First-principles data

formula & symmetry & system & method & V/N [Å3/atom] & observed \\
\hline
W$_{2}$SSe$_{3}$ & P3m1 & +0.5% strain applied along the [1$\bar{1}$00] axis & SevenNet-l3i5+D3(BJ) (machine-learned potential) & 19.3 & - \\
VNbC2 & P-6m2 & at 15 GPa & LDA & 9.6 & - \\
Mg$_{3}$Cd & Pm$\bar{3}$m & +2.4% strain applied along the [001] axis & RPBE & 22.9 & - \\
ZrMoN$_{2}$ & P$\bar{6}$m2 & - & PET-OMat-S (machine-learned potential) & 10.9 & - \\
Y$_{2}$GeO$_{5}$ & C2/c & (001) biaxial strain, ε = +0.8% & GGA-PBE & 14.7 & unstrained Y2GeO5 (C2/c): volume 14.09 Å³/atom (300 K, diffraction) \\
AuHgH$_{3}$ & Pm$\bar{3}$m & - & GGA-PBEsol & 11.2 & - \\
HfTi$_{3}$Ge$_{2}$Si$_{6}$ & P2 & at 3 GPa & PET-OMAD-S (machine-learned potential) & 14.4 & - \\
GeVCSn & R3m & at 2 GPa & rev-vdW-DF2 & 17.4 & - \\
RuIr$_{2}$Co & C2/m & (001) biaxial strain, ε = +1.6% & MACE-MPA-0 (machine-learned potential) & 13.9 & - \\
NbW$_{3}$Se$_{8}$ & Imm2 & (010) biaxial strain, ε = +2% & GFN1-xTB (tight binding) & 19.1 & - \\
SiGe & Ama2 & +1.6% uniaxial strain along [100] & PET-MAD-S 1.6 (machine-learned potential) & 21.6 & - \\
Mo2SSe2Te & P3m1 & P3m1 order with 23% unlike pairs & MACE-MPA-0+D3(BJ) (machine-learned potential) & 20.7 & - \\
Tm$_{2}$Co$_{12}$P$_{7}$ & P$\bar{6}$ & - & GGA-PBE & 11.8 & - \\
KScHg$_{2}$F$_{8}$ & Cm & - & PET-MAD-S 1.6 (machine-learned potential) & 20.5 & - \\
hieratite (K$_{2}$SiF$_{6}$) & - & +1.6% strain applied along the [001] axis & BLYP & 15.1 & unstrained K2SiF6 (Fm-3m): volume 14.99 Å³/atom (diffraction) \\
ZrTa4C5 & R-3m & - & PET-MAD-S 1.6 (machine-learned potential) & 11.5 & - \\
TiO$_{2}$(B) & C2/m & - & r²SCAN & 11.9 & TiO2 (P42/mnm): volume 10.39 Å³/atom (diffraction) \\
B2 KI & - & (110) biaxial strain, ε = +1.6% & PET-OMAD-S+D3(BJ) (machine-learned potential) & 35.4 & unstrained KI (Fm-3m): volume 44.09 Å³/atom (diffraction) \\
Mg$_{4}$HfZrO$_{8}$ & C2/m & - & r2SCAN+rVV10 & 11.7 & - \\
α-Co & P6$_{3}$/mmc & (0001) biaxial strain, ε = +2.4% & PET-OMat-S (machine-learned potential) & 11.2 & unstrained Co (P63/mmc): volume 11.07 Å³/atom (diffraction) \\
K$_{5}$SnAs$_{3}$ & P2$_{1}$/c & (001) biaxial strain, ε = -0.5% & PET-OMat-S (machine-learned potential) & 33.8 & unstrained K5SnAs3 (P21/c): volume 32.29 Å³/atom (293 K, diffraction) \\
Ti$_{2}$CN & P4/mmm & - & GGA-PBE & 9.8 & - \\
WN & P63mc & - & PW91 & 11.9 & WN (P-6m2): volume 10.23 Å³/atom (diffraction) \\
4H-SnSe$_{2}$ & - & (0001) biaxial strain, ε = -4.5% & MACE-MPA-0+D3(BJ) (machine-learned potential) & 24.1 & unstrained SnSe2 (P-3m1): volume 25.73 Å³/atom (diffraction) \\
HfVN$_{2}$ & P$\bar{6}$m2 & - & GGA-PBE & 10.3 & - \\
fcc Ag & - & at 7.5 GPa & GGA-PBE & 16.6 & Ag (Fm-3m) at ambient pressure: volume 17.06 Å³/atom (diffraction) \\
BeGeAs2 & R3m & - & GGA-PBE & 20.4 & - \\
NbWMo3 & Fmm2 & +2% biaxial strain in the (001) plane & revPBE & 16.8 & - \\
InGaSeTe & Cm & - & rev-vdW-DF2 & 27.8 & - \\
Ag$_{3}$Cu$_{3}$Sn$_{2}$ & Pm & -1% strain applied along the [001] axis & GGA-PBE & 17.0 & - \\
AlCu & P4/mmm & - & GGA-PBEsol & 13.0 & AlCu (C2/m): volume 14.03 Å³/atom (diffraction) \\
W2C & Pbcn & +2.4% uniaxial strain along [001] & PW91 & 12.8 & - \\